Task: estimate the TM result for MgPd5 (space group P-62m, no. 189).
Answer: mean density of states in a window of roughly ±0.2 eV centred on E_F 1.263 states/eV per atom

Task: estimate the PET-MAD-S 1.6 (machine-learned potential) result for TaNb2C2 (space group Immm, no. 71).
Answer: ΔH_f -0.66 eV atom⁻¹

Task: estimate the HISS result for FeIn (space group P6/mmm) (remark: without LO-TO splitting).
Answer: maximum zone-center phonon frequency (no LO-TO splitting) 261 1/cm

When MoGe2 (Pnma) is measured, the volume is 15.65 Å³/atom (diffraction).
Task: estimate the rVV10 result for β-molybdenum digermanide.
Answer: cell volume per atom 16.0 Å³/atom

Task: estimate the PET-MAD-S 1.6 (machine-learned potential) result for Pb3SnS2Se2 (space group Cmmm, no. 65) (under an applied pressure of 6 GPa) (remark: without LO-TO splitting).
Answer: maximum zone-center phonon frequency (no LO-TO splitting) 242 1/cm

Q: What does MS-PBEl give for MgCd2HgS4 (space group Pm) (+1.2% uniaxial strain along [001])?
A: The cell volume per atom is 25.5 Å³/atom.

Q: What does PBEsol give for WAu2 (space group Immm, no. 71)?
A: The calculated density is 19.66 g cm⁻³, the average nearest-neighbour interatomic distance is 2.777 Å, the unit-cell parameter a is 2.831 Å, the unit-cell parameter b is 4.096 Å, the cell length c is 8.419 Å and the mean distance between the gold site and the 12 closest atoms is 2.847 Å.

Task: estimate the HSE06 result for CaScGa (space group P63/mmc, no. 194).
Answer: ΔH_f -0.38 eV atom⁻¹

Q: What does HSE06 give for hcp tin (space group P63/mmc, no. 194)?
A: The mean density of states in a window of roughly ±0.2 eV centred on E_F is 0.426 states/eV per atom.

Q: What does PET-MAD-S 1.6 (machine-learned potential) give for Mo4N3 (space group R-3m, no. 166) (remark: without LO-TO splitting)?
A: The maximum zone-center phonon frequency (no LO-TO splitting) is 592 1/cm.

Task: estimate the PET-OMAD-S (machine-learned potential) result for Ba5Sb4 (space group Cmce).
Answer: ΔH_f -1.05 eV atom⁻¹

Task: estimate the PBEsol result for Sc2FeCuCo4C2 (space group I4/mmm) (at 4 GPa).
Answer: mean density of states in a window of roughly ±0.2 eV centred on E_F 0.581 states/eV per atom

Q: What does PBEsol give for In2TeS (space group Pmn21) (remark: doubtful)?
A: The ε(0) is 24.2.

Task: estimate the MN12-SX result for HfSiC2 (space group P3m1) (+1% uniaxial strain along [0001], other dimensions held).
Answer: calculated band-gap energy 1.98 eV

Task: estimate the SevenNet-0 (machine-learned potential) result for ZrPdNiSi2 (space group I-4m2, no. 119).
Answer: bulk modulus 177 GPa

Q: What does LDA give for HfTi2GeO8 (space group Immm, no. 71) (remark: doubtful: it includes the strain energy of another functional's geometry)?
A: The ΔH_f is -3.11 eV atom⁻¹.